First-principles data

CsUAgSe3 (110) (Cmcm, No. 63), film thickness 4.0 Å by PBEsol => mean distance to the nearest neighbour 2.678 Å, distance between the film's outermost nuclei 2.590 Å, shortest distance between two atoms 2.475 Å
D022 TaPd3 (I4/mmm) by r2SCAN+D3(BJ) => density of states within about 0.4 eV of the Fermi level 0.360 states/eV per atom
MoAl2 (001) (Cmcm, No. 63), film thickness 5.5 Å by LDA => density of states within about 0.2 eV of the Fermi level 0.976 states/eV per atom
Ti4MoIr5 (P4/mmm, No. 123) by N12 => density of states within about 0.2 eV of the Fermi level 1.001 states/eV per atom
CaPtPdGa2 (I-4m2, No. 119) by optB86b-vdW => density of states within about 0.4 eV of the Fermi level 0.491 states/eV per atom
TaAu5 (010) (Amm2, No. 38), film thickness 4.2 Å by r2SCAN => density of states within about 0.2 eV of the Fermi level 0.505 states/eV per atom
Pt2Sn3 (10-11) (R-3c, No. 167), film thickness 8.3 Å by PBEsol => work function 4.43 eV
Nb6NiAu (Pm-3, No. 200) by HISS => density of states within about 0.4 eV of the Fermi level 0.935 states/eV per atom
Al3P2As (Pm, No. 6), neutral P_Al (site 3 of 6), 48-atom supercell by PBEsol => computed widest gap near the Fermi level 0.663 eV, computed gap between filled and empty levels 0.058 eV
YTaN2O (Pmc21, No. 26) by HSEsol => computed smallest direct gap 3.741 eV, hole mass (harmonic mean over directions) 0.858 m_e; vs expt.: YTaN2O (alloy, Pnma): band gap = 2.1 eV (diffuse reflectance)
Mg4Pd3Au (R-3m, No. 166), neutral Pd_Au, 32-atom host supercell, chemical potentials taken from the elemental phases by r2SCAN+SOC (remark: doubtful: it includes the strain energy of another functional's geometry) => formation energy -0.19 eV
GeBi2Te4 (R-3m), Pd substituting for Ge, 1 in 4 by PBEsol => net spin moment of the cell 0.000 μB, largest spin moment on one atom 0.000 μB
In2BAs3 (P3m1, No. 156), Ga_In (site 4 of 4), site fraction 1/16 by LDA (remark: doubtful: it includes the strain energy of another functional's geometry) => substitution energy -0.49 eV
Sc5Ge3 (Fmmm, No. 69) by vdW-DF3-opt2 => density of states within about 0.4 eV of the Fermi level 1.064 states/eV per atom
Na2LiRhH6 (110) (Fm-3m, No. 225), film thickness 7.6 Å by LAK (remark: doubtful: it includes the strain energy of another functional's geometry) => surface energy 0.61 J/m²
Rb2K2OBr2 (I4/mmm, No. 139) by HSE06 => computed band gap 2.15 eV
MnFePt3Ni3 (P-4m2, No. 115), Li_Mn, site fraction 1/4 by r2SCAN => substitution energy 0.46 eV
scheelite-type GdVO4 (001), film thickness 5.6 Å by r2SCAN => largest spin moment on one atom 6.913 μB
CuGe2As3 (100) (Imm2, No. 44), film thickness 7.9 Å by r2SCAN+SOC => density of states within about 0.2 eV of the Fermi level 0.181 states/eV per atom
Ta3CN2 (P-6m2, No. 187), Si_C, site fraction 1/8 by BLYP (remark: doubtful: it includes the strain energy of another functional's geometry) => substitution energy 3.85 eV
Zr3GeO8 (I-42m), Na substituting for Zr (8-fold site), 1 in 6 by mBEEF => net spin moment of the cell 3 μB, largest spin moment on one atom 0.591 μB
TaNi (001) (P4/nmm, No. 129), film thickness 5.8 Å by TM => work function 4.59 eV
Pd2AgSe4 (Fd-3m, No. 227) by r2SCAN => lattice constant a 10.75 Å
ordered PbS0.625Se0.125Te0.25 (P2/m, No. 10), neutral V_S (site 3 of 3), 32-atom supercell by r2SCAN => computed gap between filled and empty levels 0.105 eV